r2SCAN meta-GGA gives the neutral rhodium self-interstitial (Rh<sub>i</sub>) in Zr<sub>3</sub>RhGa<sub>5</sub> (#157) (27-atom supercell) (remark: doubtful: the result may have an error that comes from the set-up or the analysis) a maximum host-atom displacement Δr<sub>max</sub> of 2.158 Å.
r²SCAN50+SOC predicts that a phosphorus substitutional on antimony (PSb) in AgSbS<sub>2</sub> (#62) (1 out of 8) has a calculated largest gap near E<sub>F</sub> of 4.094 eV and a calculated ε(lowest unoccupied) − ε(highest occupied) of 4.094 eV. Measurements on undoped AgSbS2 (miargyrite, monoclinic, Cc) find a band gap of 1.72 eV (powder, diffuse reflectance spectroscopy).
SG4 predicts that the (010) surface of Cs<sub>2</sub>CaClI<sub>3</sub> (#71) (12.1 Å thick layer) has an IP of 5.47 eV.
r2SCAN meta-GGA gives the (110) surface of MgAg8Sn2 (C2/m) (3.9 Å film) a surface energy per unit area of 0.89 J/m².
r2SCAN meta-GGA predicts that a neutral P vacancy in In2Ga4PSb5 (P3m1) (48-atom cell) (remark: doubtful: the moment doesn't fit the electron count, so bands are partly filled on this k-mesh) has a total spin magnetic moment of the cell of 0.771 Bohr magnetons and a largest local spin magnetic moment μ<sub>spin</sub> of 0.083 Bohr magnetons.
HSE06 hybrid DFT gives the (110) surface of RuFeRhGa (F-43m) (6.3 Å film) a net spin moment of 1.23 μ_B/atom.
HSE06 hybrid DFT gives the (001) surface of Ag<sub>4</sub>Si (#114) (8.6 Å thick layer) a WF of 4.16 eV.
r2SCAN meta-GGA gives the (110) surface of Ra2YMoO6 (Fm-3m) (11.9 Å film) a surface energy per unit area of 1.31 J/m².